Calculated properties

BaGa (11-20) surface (#194), d_slab = 14.0 Å; HSE06; work function 2.67 eV
HgS8Zn7 (#8), point defect V_S[0] (site 1 of 8), 32-site supercell; HSE06; calculated widest gap near the Fermi level 2.421 eV; calculated gap between filled and empty levels 2.421 eV
CaOCl (C2/m); vdW-DF-C09 (remark: without LO-TO splitting); top optical phonon 860 cm-1
Au3BiIn3Sb2 (11-20) surface (#156), d_slab = 4.6 Å; PBEsol; surface energy 0.55 J/m2
CdGa4Sb4Te (#8); r2SCAN; volume 30.0 Å³/atom
MnFe2Ni3 (Amm2), (010) surface, 5.2 Å film; r2SCAN; density of states within about 0.2 eV of the Fermi level 0.853 states/eV per atom; largest spin moment on one atom 4.000 μB
Ag3Au2In2 (#12); PBEsol; bulk modulus 107 GPa
Ga4Al2BP7 (R3m), Ge substituting for Al (site 2 of 2), 1 in 6; HSE06 (remark: doubtful); net spin moment of the cell 1 μB
Mo6Se8Y (#148); vdW-DF-C09; density of states within about 0.4 eV of the Fermi level 0.335 states/eV per atom
HfIrSn (F-43m), (110) surface, 4.5 Å film; mBEEF (remark: doubtful: it includes the strain energy of another functional's geometry); surface energy 1.68 J/m2
AlAs3In3Sb (#25), point defect Al_Sb[0], 32-site supercell; optB86b-vdW (remark: doubtful: the moment doesn't fit the electron count, so bands are partly filled on this k-mesh); net spin moment of the cell 0.833 μB; largest spin moment on one atom 0.055 μB
PtS6SnTi (#8), nanosheet, 1-layer-thick film; rVV10; calculated band gap 0.89 eV
La2MnNiO6 (P21/c); AM05; calculated widest gap near the Fermi level 0.438 eV; calculated gap between filled and empty levels 0.438 eV; vs experimental value: band gap = 1.42 eV (monoclinic B-site ordered double perovskite, ceramic, UV-visible absorption)
IrNi3 (P4/mmm); PET-OMat-S (machine-learned potential); shear modulus (Hill average) 100.9 GPa; Young's modulus (Hill average) 262.7 GPa; elastic constant C11 367.1 GPa; elastic constant C12 147.3 GPa; elastic constant C13 182.9 GPa; elastic constant C33 250.0 GPa
In2NZr4 (#141); SevenNet-l3i5 (machine-learned potential); shear modulus (Hill average) 37.01 GPa; Young's modulus (Hill average) 100.2 GPa; elastic constant C11 189.8 GPa; elastic constant C12 91.33 GPa; elastic constant C13 88.65 GPa; elastic constant C33 131.1 GPa
AsS2Sc3 (10-10) surface (#164), d_slab = 6.4 Å; PET-MAD-S 1.6 (machine-learned potential); surface energy 1.42 J/m2